In the lab, Cs2Hg3S4 (Ibam) shows a = 6.278, b = 11.601, c = 14.431 Å (293 K, diffraction, on the paper's own axes). Calculations on Cs2Hg3S4 (space group Ibam) with RPBE yield a lattice constant a of 6.580 Å, a lattice constant b of 12.723 Å and a lattice constant c of 15.076 Å. Measurements on YAlO3 (P63/mmc) find a = 3.68, c = 10.52 Å (diffraction). Calculations on YAH (yttrium orthoaluminate) with LAK yield a lattice constant a of 3.477 Å and a lattice constant c of 11.443 Å. When CuInSe2 (I-42d) is measured, a = 5.751, c = 11.552 Å (tetragonal). With MS2, we obtain for chalcopyrite CuInSe2 (space group I-42d) a lattice constant a of 5.788 Å and a lattice constant c of 11.640 Å. When IrO2 (P42/mnm) is measured, a = 4.497, c = 3.142 Å (powder X-ray diffraction). Calculations on IrO2 (space group P42/mnm) with revPBE+D3 yield a lattice constant a of 4.503 Å and a lattice constant c of 3.173 Å. With revPBE+D3, we obtain for Bi3O4Cl (space group C2/c) a lattice constant a of 19.120 Å, a lattice constant b of 5.687 Å, a lattice constant c of 5.695 Å and a cell angle β of 107.04 degrees. Experiment gives MnPt (P4/mmm) a = 2.726, c = 3.712 Å (diffraction). With optB88-vdW, we obtain for L10 platinum manganese a lattice constant a of 2.811 Å and a lattice constant c of 3.702 Å. When SrS (Fm-3m) is measured, a = 6.01 Å (rock salt). With optB86b-vdW, we obtain for NaCl-type strontium sulfide a lattice constant a of 6.002 Å. Measurements on SnF4 (I4/mmm) find a = 4.048, c = 7.93 Å (SnF4 type). With vdW-DF3-opt2, we obtain for tin(IV) fluoride (space group I4/mmm) a lattice constant a of 4.113 Å and a lattice constant c of 7.871 Å.